Simulation summary

At the PBE0 level, hexagonal GaMnPt shows a lattice constant a of 4.366 Å and a lattice constant c of 5.632 Å. In the lab, GaMnPt (P63/mmc) shows a = 4.334, c = 5.583 Å (single crystal, 300 K, single-crystal X-ray diffraction).
At the HSE06 level, NaClO3 (P213) shows a lattice constant a of 6.619 Å. In the lab, NaClO3 (P213) shows a = 6.55 Å (NaClO3 type).
According to HSE06, zirconium triiodide (Pmmn) has a lattice constant a of 6.705 Å, a lattice constant b of 13.815 Å and a lattice constant c of 8.024 Å. In experiments on it, a = 6.679, b = 12.594, c = 7.292 Å (293 K, diffraction, on the paper's own axes).
According to PBE0, frohbergite (iron ditelluride) has a lattice constant a of 5.227 Å, a lattice constant b of 6.261 Å and a lattice constant c of 3.891 Å. Measurements on it find a = 5.29, b = 6.27, c = 3.86 Å (on the paper's own axes).
According to r²SCAN+rVV10, Au$_{3}$Ho (Pmmn) has a lattice constant a of 4.965 Å, a lattice constant b of 6.062 Å and a lattice constant c of 5.082 Å. Experimentally, it has a = 4.966, b = 6.06, c = 5.086 Å (diffraction, on the paper's own axes).
According to r²SCAN+D3, α-Bi$_{2}$O$_{5}$Se has a lattice constant a of 11.358 Å, a lattice constant b of 16.270 Å and a lattice constant c of 5.480 Å. In the lab, Bi2O5Se (Aem2) shows a = 11.425, b = 16.244, c = 5.487 Å (293 K, diffraction, on the paper's own axes).
At the PBE level, copper zinc tin sulfide (I$\bar{4}$) shows a lattice constant a of 5.471 Å and a lattice constant c of 10.938 Å. In experiments on it, a = 5.434 Å (tetragonal).
At the revPBE level, AlCNb$_{2}$ MAX phase shows a lattice constant a of 3.130 Å and a lattice constant c of 13.998 Å. Experiment gives it a = 3.107, c = 13.888 Å (X-ray diffraction).